Calculated properties

[PET-OMat-S (machine-learned potential)] FeCu4Ni4 intermetallic (I4/mmm, no. 139): volume per atom = 11.3 Å^3/atom
[r2SCAN+rVV10] In4Al2N3Sb3 (P3m1, no. 156): volume per atom = 20.5 Å^3/atom
[MACE-MPA-0 (machine-learned potential)] thoreaulite (Ta2SnO6), P = 20 GPa: volume per atom = 10.9 Å^3/atom [measured: Ta2SnO6 (Cc) at ambient pressure: volume = 12.85 Å³/atom (diffraction)]
[DFT-LDA] scandium palladium telluride ScPd6Te (P4/mmm, no. 123): volume per atom = 15.4 Å^3/atom